tetragonal Mn3CoNi4 (#123), ε_biax = +1.5% in the (001) plane / PBEsol / average volume per atom 11 Å^3/atom
monoclinic Ca2Ag7AuP4 (#6), ε_biax = +1.2% in the (001) plane / PBEsol / average volume per atom 18 Å^3/atom
tetragonal ZrCo2Ge3 (#139), ε_biax = -2% in the (001) plane / PET-OMat-S (machine-learned potential) / average volume per atom 15 Å^3/atom
orthorhombic Ru2PtPdNi4 (#25) / PBEsol / average volume per atom 12 Å^3/atom
CdHgSeTe (R3m) / r²SCAN+rVV10 / average volume per atom 32 Å^3/atom
orthorhombic In2Al3As4Sb (#44) / PBEsol / average volume per atom 26 Å^3/atom
cubic V2CrFe (#225) / r²SCAN+rVV10 (remark: doubtful: a missing or small moment may come from starting with too little spin, or none) / average volume per atom 12 Å^3/atom
MgAl2B6 (P6/mmm) / r2SCAN / average volume per atom 9 Å^3/atom
CH3Br (P21/c) / rVV10 / average volume per atom 13 Å^3/atom
orthorhombic ScIn2Ga2N5 (#44) / r2SCAN / average volume per atom 14 Å^3/atom
tetragonal V3B2 (#127), ε_biax = +0.8% in the (001) plane / SevenNet-l3i5 (machine-learned potential) / average volume per atom 10 Å^3/atom [observed: unstrained V3B2 (P4/mbm): volume 10.02 Å³/atom (diffraction)]
tetragonal Ga3PBi2 (#123) / PBEsol / average volume per atom 22 Å^3/atom
triclinic C10H8Br2Cl2N2Pd (#2), 2 GPa / PET-MAD-S 1.6+D3(BJ) (machine-learned potential) / average volume per atom 12 Å^3/atom [observed: C10H8Br2Cl2N2Pd (P-1) at ambient pressure: volume 14.00 Å³/atom (150 K, diffraction)]
Zr4CoNiGe2Si2 (Cm) / PBEsol / average volume per atom 16 Å^3/atom
rhombohedral Sc4CoCu2Ga (#166), ε_biax = +1.2% in the (10-10) plane / HSE06 / average volume per atom 17 Å^3/atom
AuInGeS4 (I-4) / HSE06 / average volume per atom 24 Å^3/atom
hexagonal NpPd3 (#194) / optPBE-vdW / average volume per atom 18 Å^3/atom [observed: NpPd3 (Pm-3m): volume 17.17 Å³/atom (diffraction)]
tetragonal MgMnSe2 (#115), 3 GPa / PBEsol / average volume per atom 24 Å^3/atom
MgCd2Hg2S5 (R3m), at 2 GPa / PBEsol / average volume per atom 24 Å^3/atom
rhombohedral Al6Si5 (#167), uniaxial strain ∥ [0001]: +1% / TPSS / average volume per atom 19 Å^3/atom
ZnS (P63mc), at 2.5 GPa / PBEsol / average volume per atom 19 Å^3/atom [observed: ZnS (10-layer polytype, P63mc) at ambient pressure: volume 19.76 Å³/atom (diffraction)]
orthorhombic Zr3Bi2Sb (#63), uniaxial strain ∥ [010]: -1.5% / PET-MAD-S 1.6 (machine-learned potential) / average volume per atom 25 Å^3/atom
HfZr2Rh3 (Immm), -1.5% biaxial strain in the (001) plane / OFR2 / average volume per atom 17 Å^3/atom
cubic rubidium cadmium trichloride (#221) / MS1 / average volume per atom 29 Å^3/atom [observed: RbCdCl3 (Pnma): volume 26.90 Å³/atom (diffraction)]
orthorhombic TeSeO4 (#46), ε_biax = -3% in the (100) plane / PBEsol / average volume per atom 14 Å^3/atom [observed: unstrained TeSeO4 (P1): volume 15.14 Å³/atom (diffraction)]
Mg2TiO4 (Imma), at 16 GPa / MACE-MPA-0 (machine-learned potential) / average volume per atom 10 Å^3/atom
orthorhombic ZrPd6Ga (#38), ε_biax = +1% in the (001) plane / r2SCAN / average volume per atom 16 Å^3/atom
wurtzstannite copper zinc tin sulphide, 12 GPa / PBEsol / average volume per atom 17 Å^3/atom [observed: Cu2ZnSnS4 (I-4) at ambient pressure: volume 20.02 Å³/atom (293 K, diffraction)]
orthorhombic Mg3MnO4 (#47), ε_biax = -1.6% in the (010) plane / LDA / average volume per atom 9 Å^3/atom
tetragonal Nb8Re (#139), 4 GPa / r2SCAN / average volume per atom 17 Å^3/atom
tetragonal Ca5Au4In (#123) / SevenNet-0 (machine-learned potential) / average volume per atom 25 Å^3/atom
rhombohedral C4H6N4O4 (#148), 2 GPa / r²SCAN+D3(BJ) / average volume per atom 8 Å^3/atom [observed: C4H6N4O4 (R-3) at ambient pressure: volume 9.41 Å³/atom (293 K, diffraction)]